1. indium gallium phosphide (In4GaP5) [Imm2, orthorhombic], -1.2% uniaxial strain along [001]: HSE06@PBE calculated band gap 1.42 eV [expt.: unstrained Ga0.2In0.8P (alloy, F-43m): band gap 1.54 eV (single crystal, 300 K, direct, absorption)]
2. Ga2PAs [P3m1], -2% biaxial strain in the (10-10) plane: DFT (PBEsol) calculated smallest direct gap 0.625 eV [expt.: GaP0.5As0.5 (alloy, F-43m): smallest direct gap 2.04 eV (polycrystal, 1e+17 carriers per cm³, 300 K, electroreflectance)]
3. barium lead zirconium oxide (Ba2PbZrO6) [P4/mmm, tetragonal]: r2SCAN meta-GGA volume 15.3 Å³ per atom
4. mercury zinc telluride (HgZnTe2) [R3m, rhombohedral], +3% biaxial strain in the (0001) plane: rev-vdW-DF2 (remark: without LO-TO splitting) top optical phonon 172 cm⁻¹
5. magnesium zinc oxide (MgZnO2) [P3m1, trigonal], +4.5% shear strain between [1-100] and [11-20]: r2SCAN meta-GGA energy relative to the unstrained cell 3.417 meV/atom, shear stress 2.065 GPa
6. TiO2-II [Pbcn, orthorhombic]: DFT (PBE) calculated band gap 2.67 eV [expt.: TiO2 (Pbcn): optical gap 3.18 eV (nanostructure, roughly, taken as an indirect gap, at an unstated temperature, by EELS and diffuse reflectance, on a nanocrystalline powder)]
7. Co [Fd-3m, cubic]: WC (remark: doubtful) net moment 1.64 μB per atom [expt.: Co (fcc): saturation moment per atom 1.75 μB (total moment, extrapolated to 0 K from data above 722 K, magnetisation)]
8. SiC [P63/mmc, hexagonal], -1% uniaxial strain along [11-20]: DFT (PBE) (remark: without LO-TO splitting) top optical phonon 759 cm⁻¹ [expt.: unstrained SiC (3C (zinc blende), F-43m): highest zone-centre phonon 797.5 cm⁻¹ (292 K, FTIR reflectance)]